How well do first-principles methods describe stibnite-type Bi2S3?

Bulk modulus
- calculated, optB88-vdW, Reuss's bound, as under hydrostatic pressure: 33.1 GPa
- calculated, DFT (r2SCAN): 27.9 GPa
- calculated, PBE0: 24.2 GPa
- calculated, DFT (LDA): 46.5 GPa
- calculated, vdW-DF3-opt2, Reuss's bound, as under hydrostatic pressure: 37.3 GPa
- calculated, DFT (PBEsol): 38 GPa
- calculated, optB86b-vdW, Reuss's bound, as under hydrostatic pressure: 36.5 GPa
- calculated, optB86b-vdW: 38.1 GPa
- calculated, revPBE+D3: 47.7 GPa
- calculated, r2SCAN+rVV10: 36 GPa
- calculated, rVV10, Reuss's bound, as under hydrostatic pressure: 35.5 GPa
- calculated, r2SCAN0, Reuss's bound, as under hydrostatic pressure: 23.8 GPa
- calculated, r2SCAN+D4, Reuss's bound, as under hydrostatic pressure: 31.2 GPa
- calculated, MS2, Reuss's bound, as under hydrostatic pressure: 27.2 GPa
- experiment: 36.6 GPa (pressure-volume equation of state)
- experiment: 38.9 GPa (powder, pressure-volume equation of state)

Formation energy
- calculated, DFT (r2SCAN): -0.427 eV/atom
- calculated, PET-MAD (a learned potential that was trained on r2SCAN), at its own relaxed structure and not DFT's: -0.429 eV/atom
- calculated, revPBE+D3: -0.487 eV/atom
- calculated, DFT (PBE): -0.362 eV/atom
- calculated, MACE-MPA-0 (a learned potential that was trained on PBE), at its own relaxed structure and not DFT's: -0.354 eV/atom
- calculated, r2SCAN+rVV10, corrected for spin-orbit coupling: -0.33 eV/atom
- calculated, BEEF-vdW, with its ensemble's spread: -0.383 eV/atom
- calculated, DFT (PBEsol): -0.398 eV/atom
- calculated, PET-OMat-S (machine-learned potential): -0.345 eV/atom
- calculated, PBE0: -0.365 eV/atom
- calculated, LAK: -0.397 eV/atom
- calculated, rVV10: -0.506 eV/atom
- calculated, hybrid DFT (HSE06): -0.358 eV/atom
- calculated, DFT (LDA): -0.41 eV/atom
- experiment: -143.1 kJ/mol, or -0.2966 eV/atom (formation enthalpy, orthorhombic, 298 K)
- experiment: -143 kJ/mol, or -0.296 eV/atom (formation enthalpy, 298 K)